First-principles data

Crystal  Symmetry  Case  experiment  Theory  Remark  Result
HgCr$_{2}$Se$_{4}$  I4$_{1}$/amd  Al incorporated on the Hg sublattice (Al$_{\mathrm{Hg}}$), 1 out of 4  -  DFT-HSE06  -  density of states within about 0.4 eV of the Fermi energy 0.138 states/eV per atom; spin polarization around the Fermi energy 87.39 %; total magnetic moment per cell 24.95 μ_B; maximum local spin moment 3.287 μ_B
Sc$_{5}$Sb$_{4}$Se  Immm  neutral interstitial Sc (Sc$_{\mathrm{i}}$), pure-element reservoirs, 30-atom supercell  -  DFT-r2SCAN  -  ΔE$_{f}$ 3.00 eV
Ru$_{3}$CoNi$_{2}$  Cm  -  -  DFT-PBEsol  -  length of lattice vector a 8.435 Å; cell length b 2.608 Å; unit-cell parameter c 7.139 Å; density 11.19 g/cm³; average nearest-neighbor distance 2.518 Å; angle between the a and c axes of the conventional cell 115.0 deg
WInO$_{4}$  Cmmm  -  -  DFT-PBEsol  -  ΔH$_{f}$ -1.85 eV atom⁻¹
SrZnGa  Imm2  -  -  DFT-r2SCAN  -  density of states within about 0.2 eV of the Fermi energy 0.405 states/eV per atom
(110)-oriented MgSc$_{2}$Fe surface  P4/mmm  11.0 Å thick film  -  r²SCAN+rVV10  doubtful: the cells may be in different spin or electronic states, so their differences needn't come from the stated change  E$_{surf}$ 1.76 J/m2
(100)-oriented TaW$_{4}$Mo$_{4}$ surface  I4/mmm  4.7 Å thick film  -  HSE12s  -  calculated energy gap 0.00 eV
BeCd$_{3}$Te$_{4}$  P$\bar{4}$3m  S incorporated on the Te sublattice (S$_{\mathrm{Te}}$), 1 out of 16  -  DFT-HSE06  -  calculated widest band gap in the vicinity of the Fermi level 1.952 eV; calculated electronic gap between occupied and empty levels 1.952 eV
BaBi3  Pm-3m  (311) surface, 9.1 Å film  -  DFT-r2SCAN  -  average nearest-neighbor distance 3.308 Å; vertical distance between the film's topmost and bottommost nuclei 7.586 Å; shortest interatomic distance 3.125 Å
SiO$_{2}$  -  slab model of the (10$\bar{1}$1) surface, ca. 14 Å thick, outermost oxygen exchanged for selenium  -  N12  -  electron affinity 4.42 eV
Mg$_{4}$IrRhSn$_{2}$  P$\bar{6}$m2  Co incorporated on the Rh sublattice (Co$_{\mathrm{Rh}}$), 1 out of 4  -  OFR2  -  density of states within about 0.4 eV of the Fermi energy 0.424 states/eV per atom
ordered CdS$_{0.5}$Se$_{0.5}$  I$\bar{4}$2d  neutral He in an interstitial position (He$_{\mathrm{i}}$), pure-element reservoirs, 40-atom supercell  -  DFT-HSE06  -  ΔE$_{f}$ 0.51 eV
Ga$_{2}$Al$_{2}$As$_{3}$Sb  Cmm2  S incorporated on the As sublattice (S$_{\mathrm{As}}$) (site 1 of 2), 1 out of 12  -  DFT-PBEsol  -  energy of substitution 0.04 eV
Ga$_{8}$TeSe$_{3}$S$_{4}$  Cm  -  -  HSE06+D3(BJ)  -  calculated widest band gap in the vicinity of the Fermi level 1.863 eV; calculated electronic gap between occupied and empty levels 1.863 eV
LaY2Sc2  P4/mbm  -  -  DFT-r2SCAN  -  density of states within about 0.2 eV of the Fermi energy 1.331 states/eV per atom
Y2MnNi4P3  P-4m2  neutral N interstitial, 40-atom cell  -  DFT-HSE06  -  density of states within about 0.4 eV of the Fermi energy 0.339 states/eV per atom; spin polarization around the Fermi energy 0.60 %; total magnetic moment per cell 18.6 μ_B; maximum local spin moment 4.039 μ_B
scheelite-type SrMoO4  I41/a  Ag substituting for Sr, 1 in 4  -  mBJ  -  total magnetic moment per cell 1 μ_B; maximum local spin moment 0.541 μ_B
HfV$_{3}$O$_{8}$  Pmmm  Fe incorporated on the vanadium sublattice (Fe$_{\mathrm{V}}$) (site 1 of 3), 1 out of 9  -  DFT-PBEsol  -  energy of substitution 3.39 eV
CaLa$_{2}$Bi$_{9}$  P4/mmm  neutral B in an interstitial position (B$_{\mathrm{i}}$), 24-atom supercell  -  BEEF-vdW  -  density of states within about 0.4 eV of the Fermi energy 0.518 states/eV per atom
Ba$_{2}$CoAgN  P4/mmm  Cl incorporated on the N sublattice (Cl$_{\mathrm{N}}$), 1 out of 6  -  r²SCAN+SOC  doubtful: it includes the strain energy of another functional's geometry  energy of substitution -0.63 eV
Bi3GaO6  P21/c  (001) surface, 12.2 Å film  -  DFT-PBEsol  -  average nearest-neighbor distance 2.070 Å; vertical distance between the film's topmost and bottommost nuclei 11.92 Å; shortest interatomic distance 1.908 Å
(110)-oriented Hf$_{2}$Zr$_{3}$C$_{2}$N$_{3}$ surface  I4/mmm  9.2 Å thick film  -  DFT-r2SCAN  -  average nearest-neighbor distance 2.206 Å; vertical distance between the film's topmost and bottommost nuclei 6.998 Å; shortest interatomic distance 2.099 Å
(11$\bar{2}$0)-oriented Cu$_{3}$Sn surface  P6$_{3}$/mmc  13.7 Å thick film  -  DFT (LDA)  doubtful: it includes the strain energy of another functional's geometry  E$_{surf}$ 1.60 J/m2
Zr$_{2}$Ti$_{4}$MoN$_{7}$  P$\bar{1}$  -  -  DFT-HSE06  -  density of states within about 0.4 eV of the Fermi energy 0.351 states/eV per atom
(010)-oriented BaMg$_{5}$Pt$_{2}$ surface  Immm  8.2 Å thick film  -  vdW-DF-C09  doubtful  density of states within about 0.2 eV of the Fermi energy 0.505 states/eV per atom
(110)-oriented Sc$_{4}$FeAl$_{3}$ surface  P4/mmm  9.1 Å thick film  -  DFT-PBEsol  -  E$_{vac}$ − E$_{F}$ 3.84 eV
CuCrS2  R3m  -  CuCrS2 (R3m): band gap 0.83 eV (nanostructure, UV-vis-NIR absorption)  WC  -  calculated energy gap 0.29 eV
Cs$_{2}$CaSe$_{2}$  Ibam  -  -  DFT-HSE06  -  length of lattice vector a 8.059 Å; cell length b 14.35 Å; unit-cell parameter c 7.373 Å; density 3.614 g/cm³; average nearest-neighbor distance 3.144 Å; shortest interatomic distance 2.842 Å
AgAl$_{3}$As$_{2}$Te$_{2}$  P$\bar{4}$m2  Zn incorporated on the Ag sublattice (Zn$_{\mathrm{Ag}}$), 1 out of 4  -  r²SCAN+D4  doubtful: it includes the strain energy of another functional's geometry  energy of substitution 0.68 eV
(001)-oriented scheelite-type ScVO$_{4}$ surface  I4$_{1}$/a  7.9 Å thick film  -  r²SCAN+D3(BJ)  -  ionization potential 8.14 eV
AuAg$_{2}$  Fddd  Pd incorporated on the Au sublattice (Pd$_{\mathrm{Au}}$), 1 out of 8  -  DFT-r2SCAN  -  energy of substitution -0.07 eV
V3Rh7  C2/m  (100) surface, 13.3 Å film  -  DFT-r2SCAN  -  E$_{surf}$ 2.65 J/m2